Calculations on CdMg5S3Te3 (#156) with PET-OMAD-S (machine-learned potential) yield a formation energy from the elements of -0.99 eV per atom.
Calculations on FeNiB (#69) (biaxially strained by -1% in the (010) plane) with LDA yield a magnetic moment of 0.67 μB per atom.
With GGA-PBE, we obtain for Zn3InScO6 (#160) a volume of 12.9 Å3/atom.
Calculations on ordered Ga0.75Al0.25N (#8) (biaxially strained by +1% in the (100) plane) with LDA yield a hole effective mass (harmonic mean over directions) of 0.500 m_e, an energy difference ΔE with respect to the unstrained lattice of 3.050 meV per atom and an average in-plane stress (tensile positive) of 4.363 GPa.
Calculations on Sr2NiMoS6 (#225) with RPBE yield a density of states N(E) averaged over approximately EF ± 0.2 eV of 0.686 states/eV per atom.
Calculations on orthorhombic BaTiO3 with GGA-PBEsol yield a volume of 12.8 Å3/atom. In the lab, BaTiO3 (Amm2) shows a volume of 12.87 Å³/atom (diffraction).
With SevenNet-l3i5 (machine-learned potential), we obtain for Ni2PI (Pmn21) a lowest optical-branch frequency at the BZ center (negative for an imaginary mode) of 63.56 cm^-1.
With PET-OMat-S (machine-learned potential), we obtain for Cu3SbTe4 (#221) a formation energy from the elements of 0.19 eV per atom.
With r²SCAN, we obtain for Pt6CuAl (#123) (remark: doubtful: it includes the strain energy of another functional's geometry) a formation energy from the elements of -0.41 eV per atom.
Calculations on SrPbSn2O6 (#38) (+3% strain along the [010] axis, no transverse cell relaxation) with GGA-PBE yield an electron band mass of 0.57 m_e.
Calculations on Ta2O5 (#25) (uniaxially strained by -1.5% along [100]) with GGA-PBE yield a distance from O to its farthest first-shell neighbor of 2.189 Å and an average strain perpendicular to the loading direction of 0.148 %.
Calculations on A15 Nb3Al (#223) (biaxially strained by +1% in the (110) plane) with revPBE yield a density of states N(E) averaged over approximately EF ± 0.2 eV of 1.401 states/eV per atom.
With GGA-PBEsol, we obtain for GaAlNSb (P3m1) (remark: doubtful) a Fermi velocity averaged over the Fermi surface of 7.877 10⁵ m/s.
With GGA-PBEsol, we obtain for ordered HgSe0.8Te0.2 (#119) (+1.5% strain along the [100] axis, no transverse cell relaxation) an average nearest-neighbour interatomic distance of 2.695 Å, a shortest Se–neighbor distance in the first coordination shell of 2.679 Å and a distance from Se to its farthest first-shell neighbor of 2.692 Å.
With LDA, we obtain for ordered Sn0.5Ge0.5S0.5Se0.5 (#31) a volume of 22.3 Å3/atom.
Calculations on ordered CsTa0.5Nb0.5O3 (#123) with r²SCAN yield a lowest optical-branch frequency at the BZ center (negative for an imaginary mode) of -377.4 cm^-1.
Calculations on Mg2PtCd (P63/mmc) with GGA-PBEsol yield a formation energy from the elements of -0.44 eV per atom.
Calculations on Sc5AlN6 (#12) (+1.6% biaxial (001) strain at constant perpendicular cell length) with GGA-PBE yield a calculated Eg (direct) of 0.713 eV.
Calculations on PbZnSe2 (P3m1) with rev-vdW-DF2 yield a hole effective mass (harmonic mean over directions) of 0.454 m_e.
Calculations on Mn3Co5C2 (#127) with GGA-PBE yield a formation energy from the elements of 0.07 eV per atom.
Calculations on Ga2BP3 (#9) with SCAN yield an electron band mass of 0.29 m_e.
With GGA-PBEsol, we obtain for hexagonal WC (in the unit cell of WN) a bulk modulus K of 449 GPa. In the lab, unstrained WC (α-WC, P-6m2) shows a bulk modulus of 443 GPa.
Calculations on Sn6S (#163) (biaxially strained by +1% in the (0001) plane) with rev-vdW-DF2 yield a calculated bandgap energy of 0.00 eV.
With MACE-MPA-0+D3(BJ) (machine-learned potential), we obtain for SnSi2CO8 (C2) a formation energy from the elements of -2.08 eV per atom.